Simulation summary

According to r²SCAN, KNaO6SiU (P4_2/m) has a ΔH_f of -2.91 eV atom⁻¹. At the r2SCAN+U level, Ba6VMo5O24 (P-1) shows a shear modulus G of 25 GPa and a Young's modulus (Y) of 66 GPa. At the HSE06 level, monoclinic arsenic selenide (P2_1/c) shows a calculated minimum direct band gap of 2.31 eV and a calculated electronic band gap E_g with SOC included of 1.97 eV. In the lab, As2Se3 (P21/c) shows a band gap of 1.99 eV (single crystal, 10 K, electroabsorption). In the lab, As2Se3 (phase not stated) shows a smallest direct gap of 2.2 eV (single crystal, optical absorption and photoconduction). At the r²SCAN level, Co4Ga (P-1) (remark: 35% if the elements aren't told apart) shows a fraction of the Wulff shape covered by the predominant {hkl} family of 18 %. According to band alignment in DD-RSH-CAM (as a correction to r2SCAN), a (11-20) slab of GaO3Tl (P6_3/mmc) (against: water) has a CBM energy above the H⁺/H₂ level at pH 7 (DD-RSH-CAM) of -0.79 eV, a DD-RSH-CAM driving force for water oxidation at pH 7 of 2.17 eV and a DD-RSH-CAM minimum band-edge margin for straddling the water redox potentials at neutral pH of -0.79 eV. According to HSE06, F6Li2V (Pnma) has a calculated energy band gap of 3.44 eV. According to r2SCAN+rVV10, half-Heusler LiMgSb has a mass density of 3.55 g/cm3, an energy relative to the most stable decomposition products of 213 meV/atom and an atomization energy per atom of 2.55 eV atom⁻¹. According to r²SCAN, AlCaLaO6Si (F-43m) has a calculated minimum direct band gap of 4.87 eV. At the LAK level, Al3Ba20Ca20Mg18P39 (Cm) shows an atomic volume of 26.8 Å^3/atom. According to r2SCAN+rVV10, PSeSi (P2_1/c) has a shear modulus G of 18 GPa and a Young's modulus (Y) of 44 GPa. According to HSE06, yavapaiite-type BaO8P2Sn has a calculated energy band gap of 5.95 eV. Measurements on it find an optical gap of 3.65 eV (UV absorption edge, UV-Vis absorption). According to r2SCAN+rVV10, ordered GaSb0.75As0.25 (P-43m) has a ΔH_f of -0.24 eV atom⁻¹. According to r²SCAN, N5Re4V3 (P-6m2) has an energy relative to the most stable decomposition products of 134 meV/atom, an atomization energy per atom of 6.28 eV atom⁻¹ and a density of states at the Fermi level of 0.23 per eV per atom. At the r2SCAN+rVV10 level, a (001) slab of Na4Se3TeTi (Pnma) shows a surface energy σ of 0.35 J/m^2. According to r2SCAN+rVV10, a (11-20) slab of AlH3NO7PS (P3) has a surface energy σ of 0.85 J/m^2. At the r²SCAN level, neutral V_N in Al7C3N3 (P6_3mc) (N-rich growth conditions) shows a defect formation enthalpy ΔH_f of 4.38 eV. According to r2SCAN+rVV10, Bi3In3La2 (Pmmm) has a shear modulus G of 24 GPa and a Young's modulus (Y) of 64 GPa. According to r2SCAN+rVV10, CsSrRu4As4 (P4/mmm) has a total magnetic moment per atom of 0.00 μB per atom. According to r²SCAN, cuprous selenide (Pnma) (nonmagnetic calculation) has a calculated energy band gap of 0.18 eV. Experimentally, Cu2Se (phase not stated) has a band gap of 1.2 eV (possibly direct). At the r2SCAN+U level, cobalt iodate (P3) shows a shear modulus G of 23 GPa and a Young's modulus (Y) of 57 GPa. At the the study of a defect (r2SCAN+rVV10, against HSE06's band edges) level, H_i in diindium triselenide (R3m) shows a defect formation energy at mid-gap under the most favorable growth conditions of 0.68 eV. At the r²SCAN level, La2O9Rb2Ta2 (P4/mmm) shows a bulk elastic modulus of 75 GPa. At the r²SCAN level, Ca2ThIr2 (I4/mmm) shows an atomic volume of 25.7 Å^3/atom. According to r²SCAN, KNa2Cu3P2 (R-3m) has a ΔH_f of -0.44 eV atom⁻¹.